{"formula": "bcc molybdenum", "case": "-3% strain applied along the [001] axis", "xc": "PET-MAD-S 1.6 (machine-learned potential)", "volume [Å³/atom]": 15.6, "experiment": "unstrained Mo (Im-3m): volume = 15.59 Å³/atom (diffraction)"}
{"formula": "Ca4Pd4ZnHg intermetallic", "sg": "No. 12", "xc": "HSEsol+SOC", "volume [Å³/atom]": 21.5}
{"formula": "Ti6Al2N (titanium aluminum nitride)", "sg": "No. 225", "xc": "GGA-PBEsol", "volume [Å³/atom]": 14.8}
{"formula": "Rb2CaBr2I2", "sg": "No. 139", "xc": "r²SCAN", "volume [Å³/atom]": 42.3}
{"formula": "LiCuSc2Te4", "sg": "I-42m", "xc": "GGA-PBEsol", "volume [Å³/atom]": 31.0}
{"formula": "MgGeZn3O5", "sg": "No. 44", "xc": "HSE", "volume [Å³/atom]": 12.7}
{"formula": "ScZr2PdCu2Al3", "sg": "No. 38", "xc": "HSEsol", "volume [Å³/atom]": 16.6}
{"formula": "CsLiI2", "sg": "P4/nmm", "xc": "optB86b-vdW", "volume [Å³/atom]": 40.4}
{"formula": "RbCsAg4P2 (rubidium cesium silver phosphide)", "sg": "No. 119", "xc": "rev-vdW-DF2", "volume [Å³/atom]": 32.8}
{"formula": "RbVN2 (rubidium vanadium nitride)", "sg": "No. 122", "xc": "r²SCAN", "volume [Å³/atom]": 17.1}
{"formula": "Zr2Pt3Al", "sg": "R-3m", "xc": "GGA-PBEsol", "volume [Å³/atom]": 16.8}
{"formula": "KInO2", "sg": "P63/mmc", "xc": "LDA", "volume [Å³/atom]": 13.9}
{"formula": "Mg6TeS5", "sg": "No. 8", "xc": "PET-OMAD-S+D3(BJ) (machine-learned potential)", "volume [Å³/atom]": 23.2}
{"formula": "SbAl3P4", "sg": "P3m1", "xc": "PET-OMat-S (machine-learned potential)", "volume [Å³/atom]": 23.1}
{"formula": "Ti4SnGeAs2Te4", "sg": "No. 121", "case": "P = 3 GPa", "xc": "HSE06+D3(BJ)", "volume [Å³/atom]": 18.4}
{"formula": "silver tetrachloroaurate", "sg": "No. 15", "xc": "HSE06+D3(BJ)", "volume [Å³/atom]": 24.1, "experiment": "volume = 24.88 Å³/atom (diffraction)"}
{"formula": "TiTaCu", "sg": "P4/nmm", "case": "at 9 GPa", "xc": "GGA-PBEsol", "volume [Å³/atom]": 14.4}
{"formula": "Sc2GeTe", "sg": "No. 194", "xc": "r²SCAN", "volume [Å³/atom]": 23.4}
{"formula": "ordered HgS0.2Se0.8", "sg": "No. 160", "xc": "HISS", "volume [Å³/atom]": 28.1}
{"formula": "Mg6La4CuAg intermetallic", "sg": "No. 42", "xc": "GGA-PBEsol", "volume [Å³/atom]": 25.4}
{"formula": "LuAu2In intermetallic", "sg": "No. 225", "xc": "GGA-PBEsol", "volume [Å³/atom]": 19.7, "experiment": "volume = 19.84 Å³/atom (diffraction)"}
{"formula": "Ca2MgAl3 intermetallic", "sg": "No. 166", "xc": "HSE", "volume [Å³/atom]": 22.9}
{"formula": "PdNi3Si4 (palladium nickel silicide)", "sg": "No. 38", "case": "ε_biax = -1% in the (100) plane", "xc": "r²SCAN", "volume [Å³/atom]": 12.0}
{"formula": "KHBr2", "sg": "No. 166", "case": "-1.2% strain applied along the [1-100] axis", "xc": "TPSSh", "volume [Å³/atom]": 38.6}
{"formula": "HfLu2Au intermetallic", "sg": "No. 123", "xc": "r²SCAN", "volume [Å³/atom]": 23.3}
{"formula": "CdGaSbTe", "sg": "No. 160", "case": "ε_biax = +2.25% in the (0001) plane", "xc": "LDA", "volume [Å³/atom]": 31.1}
{"formula": "Cd4SnS5", "sg": "Imm2", "xc": "r²SCAN", "volume [Å³/atom]": 26.8}
{"formula": "Zn2GaAl2 intermetallic", "sg": "No. 139", "xc": "PET-MAD-S 1.6 (machine-learned potential)", "volume [Å³/atom]": 17.6}
{"formula": "Zr2O (zirconium oxide)", "sg": "No. 164", "xc": "GGA-PBEsol", "volume [Å³/atom]": 15.7}
{"formula": "scheelite lanthanum niobate", "case": "ε_biax = +0.8% in the (001) plane", "xc": "WC", "volume [Å³/atom]": 14.0, "experiment": "unstrained LaNbO4 (C2/c): volume = 13.85 Å³/atom (diffraction)"}
{"formula": "Cs2PbCl2At2", "sg": "No. 139", "case": "+2% strain applied along the [110] axis", "xc": "BEEF-vdW", "volume [Å³/atom]": 49.5}
{"formula": "AlB2-type BaGa2", "xc": "GGA-PBEsol", "volume [Å³/atom]": 27.8}